DFT results

Calculations on a sheet of MoSe2 with MS2 yield a conduction band minimum below the vacuum level of 3.89 eV.
With PBEsol, we obtain for Pb₄GeSn₃ [Cm, No. 8] a V/N of 36.3 Å³ per atom.
Calculations on niccolite (NiAs) with PBE yield a lowest zone-center optical phonon frequency (negative if imaginary) of 122.6 cm^-1.
Calculations on cubic CsPbCl₃ with GW (G₀W₀@PBE) yield a theoretical lowest direct band-gap energy E_dir of 3.529 eV.
With TASK, we obtain for MgZnSSe [P3m1, No. 156] (+1.5% biaxial strain in the (0001) plane) a hole effective mass mh* harmonically averaged over directions of 0.681 m₀.
Calculations on RuCuAl₄ [P4/mmm, No. 123] (+1.5% biaxial strain in the (110) plane) with PBE yield an electronic DOS in a window of about ±0.2 eV centered on the Fermi energy of 0.359 states/eV per atom, an energy difference ΔE with respect to the unstrained lattice of 4.485 meV atom⁻¹ and an average of the two in-plane principal stresses (tension taken as positive) of 2.771 GPa.
With PBEsol, we obtain for AuCl [P6₃mc, No. 186] a theoretical band gap of 0.00 eV.
Calculations on MgZnO2 [P3m1] (-0.75% biaxial strain in the (11-20) plane) with PBEsol+D3 yield a V/N of 11.7 Å³ per atom.
Experimentally, Ge3N4 (phase not stated) has a formation enthalpy of -63 kJ/mol, or -0.0933 eV/atom. Calculations on β-Ge₃N₄ with PBE yield a ΔHf of 0.00 eV/atom.
Calculations on PbZnGeSe₄ [I4̄, No. 82] with PET-MAD-S 1.6+D3(BJ) (machine-learned potential) yield a stiffness matrix element C11 of 46.08 GPa, a stiffness matrix element C12 of 42.24 GPa, a stiffness matrix element C13 of 20.98 GPa, a stiffness matrix element C33 of 37.62 GPa and a stiffness matrix element C44 of -27.28 GPa.
With PBE+U, we obtain for Gd₂Pd₇Si₃ [P6/mmm, No. 191] a V/N of 17.6 Å³ per atom.
With PBEsol, we obtain for Sr2RuSnO6 [P4/mcc] an electronic DOS in a window of about ±0.4 eV centered on the Fermi energy of 0.336 states/eV per atom, a spin polarization P close to the Fermi level of -51.73 %, a maximum spin magnetic moment on a single atom of 1.064 Bohr magnetons and a ΔE vs. I4/m order of -8.947 meV atom⁻¹.
Calculations on BaSrHf2O6 [Pmm2] (+2% biaxial strain in the (100) plane) with r2SCAN yield an effective mass of electrons of 0.55 m₀.
With PET-OMat-S (machine-learned potential), we obtain for LiNd₂AgP₄ [P4̄m2, No. 115] a lowest zone-center optical phonon frequency (negative if imaginary) of -267.5 cm^-1.
Calculations on SnTiO₂Se [Pmm2, No. 25] with LDA (remark: doubtful) yield a mass per unit volume of 5.666 g/cm3, a mean NN distance of 2.114 Å, a lattice parameter along the a axis of 3.689 Å and a cell length c of 4.381 Å.
In experiments on MgMnO3 (R-3), the ordered moment is 2.527 μB (for Mn, 3 K, powder neutron diffraction). With PBEsol, we obtain for MgMnO₃ [Pm3̄m, No. 221] a maximum spin magnetic moment on a single atom of 2.548 Bohr magnetons.
Calculations on TaNbSb₂O₁₀ [Pm, No. 6] with r2SCAN yield a hole effective mass mh* harmonically averaged over directions of 1.882 m₀.
Calculations on TaRuO₄ [P2₁/c, No. 14] with MACE-MPA-0 (machine-learned potential) yield an incompressibility of 250 GPa.
Calculations on GaSbP₂ [P3m1, No. 156] with r2SCAN yield an electronic DOS in a window of about ±0.2 eV centered on the Fermi energy of 0.354 states/eV per atom.
Calculations on CoGe [P6₃/mmc, No. 194] with r2SCAN yield an electronic DOS in a window of about ±0.2 eV centered on the Fermi energy of 0.507 states/eV per atom and an avg. Fermi velocity vF of 5.469 10⁵ m/s.
Calculations on theta-TaN [P6̄m2, No. 187] (+3.6% uniaxial strain along [0001]) with PET-OMat-S (machine-learned potential) (remark: without LO-TO splitting) yield a highest-frequency Γ mode without LO–TO splitting of 483 cm^-1.
Experiment gives Si0.5Ge0.5 (diamond-type random alloy, Fd-3m) a highest zone-centre phonon of 490 cm⁻¹ (film, 300 K, Raman scattering). Calculations on SiGe [R3m, No. 160] with GFN1-xTB (tight binding) (remark: without LO-TO splitting) yield a highest-frequency Γ mode without LO–TO splitting of 410 cm^-1.
With r2SCAN, we obtain for CrTaO₄ [I4₁md, No. 109] (+2.4% biaxial strain in the (110) plane) a net magnetization of 0.50 μB per atom.
With PBE, we obtain for WMoO6 [P21/m] (+2% biaxial strain in the (001) plane) a theoretical band gap of 1.65 eV.